DFT results

- HfNiZn2 [F-43m], on the lattice of HfPdZn2: DFT-LDA density of electronic states g(E) within roughly 0.2 eV on either side of the Fermi level 0.471 states/eV per atom, average vF 3.986 10⁵ m/s, highest spin moment of any atom 0.000 μB
- V6CuAg3 [No. 38]: N12 volume per atom 14 Å3/atom
- KTaN2 [I-42d]: GW (G0W0@PBEsol) theoretical band-gap energy 3.5 eV [lab value: KTaN2 (Pbca): band gap 2.5 eV (powder, diffuse reflectance)]
- HfZrCu [No. 129]: r2SCAN meta-GGA (remark: doubtful) out-of-plane (c-axis) ρλ product 29.91 10⁻¹⁶ Ω m²
- Cs3H2F [No. 71], pressurized to 1.5 GPa: HSEsol+SOC volume per atom 26 Å3/atom
- RuW2AlN4 [P3m1]: r2SCAN meta-GGA density of electronic states g(E) within roughly 0.2 eV on either side of the Fermi level 0.535 states/eV per atom
- VPb2Br6 [No. 12], at the lattice parameters of VPb2I6: r2SCAN+rVV10 lowest zone-center optical phonon frequency (negative if imaginary) 16.35 cm^-1
- C4BiSbO6 [No. 8]: HSE06+D3 ω_max(Γ) of the simulation cell 1883 cm^-1, C2BiO3–C2SbO3 mixing energy (C2/m endmembers as reference) 2.604 meV per atom
- ZrPtGe [No. 189]: LAK density of electronic states g(E) within roughly 0.2 eV on either side of the Fermi level 0.361 states/eV per atom
- ZnSc2InN [P4/mmm]: DFT-LDA volume per atom 16 Å3/atom
- AlGa2PSb2 [No. 119]: DFT (PBEsol) electron effective mass m* 0.19 m0
- W2Co3Al [No. 65], (001)-plane biaxial strain: -3.6%: r2SCAN meta-GGA maximum first-shell bond length around aluminum 2.813 angstrom, lattice strain perpendicular to the (001) planes 3.993 %
- scheelite-type CaMoO4 [I41/a], +0.5% biaxial strain in the (110) plane: r2SCAN meta-GGA (remark: without LO-TO splitting) highest-frequency Γ mode without LO–TO splitting 894 cm^-1 [lab value: unstrained CaMoO4 (scheelite, I41/a): highest zone-centre phonon 880 cm⁻¹ (powder, Raman)]
- Zn2GeSeS3 [No. 8]: DFT (PBEsol) total (electronic + ionic) dielectric constant 9
- ordered Ge0.375Si0.625 [No. 160], ε_[0001] = +0.8%, uniaxial: HSE06 hybrid DFT (remark: without LO-TO splitting) highest-frequency Γ mode without LO–TO splitting 501 cm^-1
- ZrOTe [No. 129]: PET-OMAD-S (machine-learned potential) volume per atom 19 Å3/atom
- Mg3Pb4S7 [No. 166]: r2SCAN meta-GGA theoretical band-gap energy 0.3 eV
- ordered Cd0.25Zn0.75Se0.5Te0.5 [No. 8], (001)-plane biaxial strain: +2.4%: DFT (PBEsol) theoretical smallest direct gap 0.455 eV
- AlRhNiZn [No. 44]: AM05 density of electronic states g(E) within roughly 0.4 eV on either side of the Fermi level 0.413 states/eV per atom
- RbLi2Bi [R3m]: PET-OMat-S (machine-learned potential) bulk modulus B 14 GPa
- RbKZrF6 [No. 149]: DFT (PBEsol) volume per atom 21 Å3/atom
- AgCuCdSiTe4 [No. 82], (110)-plane biaxial strain: -1%: SevenNet-l3i5 (machine-learned potential) lowest zone-center optical phonon frequency (negative if imaginary) 32.22 cm^-1
- ordered NiMo0.5W0.5Ge2Si2 [No. 21]: HSE06 hybrid DFT heat of formation 0.2 eV per atom
- NbSbO5 [No. 85]: r2SCAN+rVV10 mh* (harmonic average over directions) 2.887 m0